Computed values

MgBeSn2As4 (110) (I-4), outermost layer BeSnAs2, subsurface As, from the bulk band edges
functional: r2SCAN+rVV10
IP: 5.40 eV

orthorhombic tin monoselenide (Pnma), indium replacing tin (InSn), at the defect's most favorable μ limit
functional: r2SCAN+rVV10 with HSE06 band edges
remark: further charges may be stable
defect formation energy at the valence band maximum (q = 0): 0.81 eV
defect formation energy at the valence band maximum (q = -1): 0.99 eV

perovskite Ti3AlC (111), outermost layer half a layer of C, subsurface Ti3Al
functional: r²SCAN
E_surf: 2.67 J/m2

CdSnF6 (R-3), fluorine interstitial (F_{i}), at the defect's most favorable μ limit
functional: r2SCAN with HSE06 band edges
energy of defect formation with the Fermi level at the gap centre: 1.34 eV

Ca2LaNbO6 (Pc), antisite calcium on the lanthanum sublattice (CaLa)
functional: HSE
remark: further charges may be stable
charge-state transition level (1−/1+) referenced to the VBM: 0.82 eV
charge-state transition level (1−/1+) under the CBM: 4.28 eV

EuCr2As2 (001) (I4/mmm), outermost layer half a layer of Eu, subsurface As
functional: r²SCAN
displacement of surface europium atoms away from the middle of the slab: -0.49 angstrom

CdZn3Se4 (100) (P-4m2), outermost layer CdZnSe2, subsurface Zn2Se2, from the bulk band edges
functional: HSE
IP: 6.20 eV

magnesium orthotellurate (Mg3TeO6) (R3), tellurium interstitial (Te_{i}), at the defect's most favorable μ limit
functional: r2SCAN with HSE06 band edges
remark: further charges may be stable
defect formation energy at the valence band maximum (q = +4): -4.88 eV
defect formation energy at the valence band maximum (q = +3): -2.46 eV
defect formation energy at the valence band maximum (q = +2): 1.01 eV

CuHgSCl (010) (Pmma), outermost layer HgS, subsurface CuCl, from the bulk band edges
functional: HSE
electron affinity χ: 3.38 eV

GaAlN2 (Pmc2_1), silicon replacing gallium (SiGa)
functional: HSE
charge-state transition level (0/1+) referenced to the VBM: 4.33 eV
charge-state transition level (0/1+) under the CBM: 0.04 eV

AgC6F5 (Cmcm), F vacancy, site 8g at 0.24 0.16 0.25
functional: HSE
remark: further charges may be stable
charge-state transition level (0/1+) referenced to the VBM: 0.03 eV
charge-state transition level (0/1+) under the CBM: 3.97 eV
charge-state transition level (1−/0) referenced to the VBM: 3.01 eV
charge-state transition level (1−/0) under the CBM: 0.98 eV

InPS4 (I-4), fluorine replacing sulfur (FS), at the defect's most favorable μ limit
functional: r2SCAN with HSE06 band edges
defect formation energy at the valence band maximum (q = +1): -0.45 eV
defect formation energy at the valence band maximum (q = 0): 1.98 eV
defect formation energy at the valence band maximum (q = -1): 3.68 eV

V4Co5Sb5 (110) (I-4), outermost layer half a layer of Sb, subsurface Co
functional: r²SCAN
displacement of surface antimony atoms away from the middle of the slab: -0.06 angstrom

arsenopyrite-type rhodium diantimonide, oxygen replacing antimony (OSb), crystallographic site 4e, x/a = 0.16, y/b = 0.14, z/c = 0.83
functional: HSE
charge-state transition level (1−/0) referenced to the VBM: 0.00 eV
charge-state transition level (1−/0) under the CBM: 0.12 eV

GdTiO3 (Pnma)
functional: r²SCAN
saturation magnetization: 1.19 T
lab value: net moment = 1.2 μB/atom (by magnetometry, on a single crystal)

C54 titanium digermanide, isolated Ca solute atom
functional: r²SCAN
remark: it replaces Ti; with a chemical potential of -1.33 eV for the replaced atom
heat of solution with respect to the pure elemental solute: 0.70 eV